Simulation summary

AuSnBi (space group C2)
functional: DFT (PBEsol)
formation energy from the elements: -0.02 eV/atom

HfCoGa2 (space group Cmcm)
functional: r2SCAN meta-GGA
V/N: 14.9 Å^3/atom
experiment: HfCoGa2 (I4mm): volume 15.17 Å³/atom (diffraction)

Pd6AlSb (space group Cmmm)
functional: PET-OMAD-S (machine-learned potential)
isotropic aggregate VS: 2.456 km/s
θD from elastic constants: 332.3 K

Ag5Zn3 (space group P2/m)
functional: r2SCAN meta-GGA
DOS within ~0.2 eV of EF: 0.233 states/eV per atom
Hill shear modulus: 28.37 GPa
Young's modulus E in the Hill approximation: 78.00 GPa
ν (Hill average): 0.375
polycrystalline longitudinal sound velocity: 3.852 km/s
isotropic aggregate VS: 1.725 km/s

La2Ni2SnSiAs2 (space group P4mm)
functional: r2SCAN meta-GGA
formation energy from the elements: -0.91 eV/atom

C6H6BrN (space group P21/m), at 3 GPa
functional: PET-OMAD-S+D3(BJ) (machine-learned potential)
lowest q = 0 optical phonon frequency ν_opt (minus sign if imaginary): 24.96 cm^-1

Cd2SnGeP2Sb2 (space group C2)
functional: Hartree-Fock
calculated min. direct gap: 5.482 eV

CdZn7S6Se2 (space group P3m1)
functional: r2SCAN meta-GGA
cell length a: 3.892 Å
unit-cell parameter c: 25.64 Å
density: 4.545 g/cc
mean nearest-neighbour (NN) spacing: 2.357 Å

AlGaN2 (space group P3m1), -1.2% uniaxial strain along [0001]
functional: DFT (PBEsol)
static k value: 9.4

BiTeSe3 (space group P21/m), at 6 GPa
functional: WC
DOS within ~0.2 eV of EF: 0.136 states/eV per atom

Pt2Cu2Ga (space group R-3m)
functional: WC
DOS within ~0.2 eV of EF: 0.555 states/eV per atom

CaYCu4 (space group F-43m)
functional: r2SCAN meta-GGA
ν (Hill average): 0.325
polycrystalline longitudinal sound velocity: 4.464 km/s
isotropic aggregate VS: 2.275 km/s
θD from elastic constants: 295.2 K

CaRhSe3 (space group Cmcm), ε_biax = +2% in the (001) plane, all other strains zero
functional: r2SCAN-L
DOS within ~0.2 eV of EF: 0.638 states/eV per atom

Sn2MnReO6 (space group Fm-3m)
functional: DFT (PBEsol)
remark: doubtful
formation energy from the elements: -1.32 eV/atom

C3H5AuIN (space group P21/m)
functional: r2SCAN+D3(BJ)
remark: doubtful
conduction-band effective mass: 4.08 mₑ

V9Cr4 (space group R-3m)
functional: PET-OMat-S (machine-learned potential)
V/N: 13.2 Å^3/atom

PdAu6In (space group I4/mmm)
functional: r2SCAN+D3(BJ)-ATM
V/N: 17.4 Å^3/atom

SnPd4In (space group Cmmm)
functional: DFT (PBEsol)
DOS within ~0.2 eV of EF: 0.398 states/eV per atom

HfSi3C4 (space group Amm2), Imm2 site ordering, fraction of unlike pairs = 42%
functional: M06-HF
median photon energy hν for optical transitions: 11.71 eV

ZnMoF6 (space group P4/mmm), P4/mmm order with 33% unlike pairs
functional: r2SCAN meta-GGA
density: 3.538 g/cc
mean nearest-neighbour (NN) spacing: 1.949 Å

KAlSTe (space group I212121), using the AgAlSTe cell parameters
functional: DFT (PBEsol)
conduction-band effective mass: 0.42 mₑ

MgTiPt4Ga2 (space group Amm2)
functional: DFT (PBEsol)
formation energy from the elements: -0.77 eV/atom

Mg2Cd2ZnS5 (space group P1)
functional: HSE06 hybrid DFT
cell length a: 4.026 Å
cell length b: 6.974 Å
unit-cell parameter c: 9.028 Å
density: 3.582 g/cc
mean nearest-neighbour (NN) spacing: 2.429 Å

Cd5CuO6 (space group P31m)
functional: TASK
calculated energy gap: 0.00 eV

Rb2SiSb2 (space group Ibam)
functional: rVV10
remark: doubtful: it includes the strain energy of another functional's geometry
formation energy from the elements: -0.29 eV/atom

Ti3PtS8 (space group R-3m), at 3 GPa
functional: r2SCAN+D3(BJ)
V/N: 18.3 Å^3/atom

TiCu3 (space group Pm-3m)
functional: PBEsol+DMFT
calculated energy gap: 0.00 eV

Mo2IrAg2Pt3 (space group Pmm2), -1% uniaxial strain along [001]
functional: HSE06 hybrid DFT
calculated energy gap: 0.00 eV

Nb6Cr5Ni (space group Immm), using the Nb6Mo5Ni cell parameters
functional: HSE06 hybrid DFT
calculated energy gap: 0.00 eV

La2Pt (space group R-3m)
functional: DFT (PBEsol)
remark: without LO-TO splitting
highest Γ-point phonon frequency: 132 cm^-1

Y3O2 (space group R-3m)
functional: WC
calculated energy gap: 0.00 eV

PtTe2 (space group P63mc)
functional: r2SCAN+rVV10
V/N: 26.5 Å^3/atom
experiment: PtTe2 (P-3m1): volume 24.43 Å³/atom (diffraction)